First-principles data

Formula; Symmetry; System; Method; Remark; Volume [Å^3/atom]; experimental value
HfZr; Pm-3m; at 3 GPa; rev-vdW-DF2; -; 21.5; -
TiTaGe2Si2; F222; -; MACE-MPA-0 (machine-learned potential); -; 15.2; -
AgCu3O8; Amm2; -; MACE-MPA-0 (machine-learned potential); doubtful: it relaxed to a cell whose proportions differ from the given one's by over 8%; 13.1; -
rocksalt aluminum arsenide; No. 225; -; r2SCAN meta-GGA; -; 18.2; AlAs (F-43m): volume 22.67 Å³/atom (diffraction)
Zr3Al; No. 223; -; r2SCAN meta-GGA; -; 21.3; Zr3Al (Pm-3m): volume 21.18 Å³/atom (diffraction)
Nb2AuCuSi4; No. 115; -; PET-MAD-S 1.6 (machine-learned potential); -; 14.8; -
NaSb; No. 225; -; PBE+D3(BJ); -; 29.0; NaSb (P21/c): volume 29.80 Å³/atom (diffraction)
PbFCl-type BaFCl; -; -; DFT (PBEsol); -; 22.8; volume 23.25 Å³/atom (diffraction)
AuCdSn2; No. 164; (10-10) plane strained biaxially by +1.5%; DFT (PBEsol); -; 24.8; -
ZnGeN2 (zinc germanium nitride); No. 14; ε_[100] = +2%, uniaxial; DFT-LDA; -; 11.7; unstrained ZnGeN2 (Pna21): volume 11.40 Å³/atom (diffraction)
VSnSe2S2; No. 156; -; rev-vdW-DF2; -; 21.8; -
Cd2Hg2SeSTe2; No. 25; (010) plane strained biaxially by -2.25%; DFT (PBEsol); -; 29.7; -
H2CdGeO4; No. 6; -; MACE-MPA-0 (machine-learned potential); -; 9.4; -
ScBi2AlO6; R3; +1% biaxial strain in the (0001) plane; SCAN; -; 12.5; -
Mg2Zn2SSe3; No. 156; (0001) plane strained biaxially by -0.5%; DFT (PBEsol); -; 23.2; -
WMo2S4Se2; No. 156; -; rev-vdW-DF2; -; 18.7; -
Cs2Ni3PbF12; No. 166; -; PBE+U; -; 17.2; -
MnPdPtCo; No. 99; -; MACE-MPA-0 (machine-learned potential); doubtful: it relaxed to a cell whose proportions differ from the given one's by over 8%; 14.0; -
Li2NaAs; No. 225; -; PET-OMAD-S+D3(BJ) (machine-learned potential); -; 15.0; -
KTaO3; Pm-3m; -3% biaxial strain in the (001) plane; DFT (PBE); -; 12.4; unstrained KTaO3 (Pm-3m): volume 12.69 Å³/atom (298 K, diffraction)
MgO (magnesium oxide); No. 216; -; revPBE; -; 12.6; MgO (Fm-3m): volume 9.33 Å³/atom (diffraction)
Mn6RuPtN2; No. 123; (110) plane strained biaxially by -2%; DFT (PBE); doubtful; 11.4; -
GdRuNiSi2; I-4m2; +1.5% uniaxial strain along [001]; DFT (PBE); -; 16.1; -
ordered ZnSe0.25Te0.75; No. 160; ε_[0001] = +1.5%, uniaxial; Stillinger-Weber (force field); -; 27.1; -